Task: estimate the PBE result for rock salt HfN in Fm-3m, No. 225.
Answer: crystallographic density D<sub>x</sub> 13.59 g/cm³, mean nearest-neighbour distance 2.274 Å, cell parameter a 4.548 Å and mean bond length between the Hf site and its 6 nearest neighbours 2.274 Å
Experimentally, HfN (Fm-3m) has a density of 14 g/cm³ (theoretical density) and a = 4.518 Å (fcc).

Task: estimate the PBEsol result for Mg3Zn2S5 in Immm (-1% uniaxial strain along [010]).
Answer: longest Mg–neighbour distance in the first coordination sphere 2.603 Å and average strain perpendicular to the loading direction 0.247 %

Task: estimate the PBEsol result for Ge3Si5 in P3m1 (+2.25% shear strain between [1-100] and [0001]).
Answer: elastic strain energy 1.479 meV per atom and shear stress τ 0.998 GPa

Q: What does HSE06 give for La4LuSc3O12 in P-1 (+1% uniaxial strain along [001])?
A: The calculated lowest direct bandgap is 5.871 eV.

Task: estimate the WC result for CoMoSi<sub>4</sub> in Cmmm, No. 65.
Answer: formation energy -0.25 eV/atom

Task: estimate the HSE06@PBE result for a nanosheet of MoSSe (both in-plane lattice constants changed by +3%) (remark: doubtful).
Answer: electron affinity χ 4.01 eV

Task: estimate the PBE+D3(BJ) result for BeCl<sub>2</sub> in P-3m1, No. 164.
Answer: volume 17.4 A^3/atom
As measured, BeCl2 (Ibam) has a volume of 22.58 Å³/atom (diffraction).

Q: What does r²SCAN give for HfO<sub>4</sub>Ti in I4<sub>1</sub>md, No. 109 (P = 15 GPa)?
A: The cell parameter a is 6.515 Å, the c-axis length is 6.097 Å, the crystallographic density D<sub>x</sub> is 7.451 g/cm³, the mean nearest-neighbour distance is 1.940 Å and the mean bond length between the Ti site and its 6 nearest neighbours is 1.942 Å.
In experiments on HfO4Ti (Pbcn) at ambient pressure, the density is 7.21 g/cm³.

Task: estimate the PBE result for ZnS in P63/mmc.
Answer: lowest Γ-point phonon frequency excluding acoustic modes (imaginary reported as negative) 17.08 cm⁻¹

Task: estimate the PET-OMat-S (machine-learned potential) result for AuNi3Sn4 in Pmma (remark: without LO-TO splitting).
Answer: maximum zone-center phonon frequency (no LO-TO splitting) 237 cm⁻¹

Task: estimate the HSE06 result for Cd<sub>2</sub>PbTe<sub>3</sub> in P3m1, No. 156.
Answer: calculated electronic band gap 1.64 eV

Task: estimate the r²SCAN result for AsMn in P6<sub>3</sub>/mmc, No. 194.
Answer: net magnetization 1.57 μ_B/atom
In the lab, it shows a saturation moment per atom of 1.7 μB (NiAs type, 0 K).

Q: What does SCAN give for NV<sub>2</sub> in P4<sub>2</sub>/mnm, No. 136?
A: The volume is 10.5 A^3/atom.

Q: What does HSEsol give for Cd2Zn3Se4Te in Imm2 (+3% biaxial strain in the (001) plane)?
A: The calculated electronic band gap is 1.32 eV.

Q: What does r²SCAN give for O<sub>6</sub>PbSrTi<sub>2</sub> in P4/mmm, No. 123 (+2% (001) biaxial strain, out-of-plane dimension fixed)?
A: The elastic strain energy is 12.80 meV per atom and the avg. in-plane stress (+ = tension) is 8.057 GPa.

Q: What does PBEsol give for WReO6 in P4/mmm (-1.2% biaxial strain in the (001) plane)?
A: The volume is 13.3 A^3/atom.

Q: What does PBE give for TiMoN2 in P63/mmc (-3% biaxial strain in the (0001) plane)?
A: The ε<sub>⊥</sub> (normal to the (0001) plane) is 1.248 %.

Q: What does rVV10 give for HfSe<sub>2</sub> in P6<sub>3</sub>/mmc, No. 194?
A: The volume is 25.8 A^3/atom.

Q: What does PBE give for Ir<sub>3</sub>Mn<sub>4</sub>RhSi<sub>4</sub> in Pm, No. 6 (uniaxially strained by -0.8% along [010])?
A: The longest Ir–neighbour distance in the first coordination sphere is 2.443 Å and the average strain perpendicular to the loading direction is 0.303 %.

Task: estimate the PET-OMAD-S (machine-learned potential) result for AlAsPY in R3m, No. 160.
Answer: volume 26.5 A^3/atom

Q: What does PET-OMAD-S+D3(BJ) (machine-learned potential) give for Al<sub>4</sub>As<sub>7</sub>Ga<sub>3</sub> in R3m, No. 160 (ordered, space group R3m, 43% unlike pairs)?
A: The formation energy is -0.32 eV/atom.

Q: What does r²SCAN give for BN<sub>2</sub>Sc in P3m1, No. 156 (P = 5 GPa)?
A: The calculated electronic band gap is 2.40 eV.

Task: estimate the PBE+U result for Cr<sub>2</sub>HgO<sub>5</sub> in Cmcm, No. 63.
Answer: cell parameter a 3.471 Å, lattice constant b 11.07 Å and c-axis length 12.19 Å

Q: What does PBE give for CaCl<sub>6</sub>Pd in R-3, No. 148 (remark: without LO-TO splitting)?
A: The maximum zone-center phonon frequency (no LO-TO splitting) is 305 cm⁻¹.